C7H14O2Cl2 (P1): theory against experiment

Volume: calculated: r2SCAN+rVV10 9.31 Å³/atom | expt.: 9.83 Å³/atom (173 K, diffraction)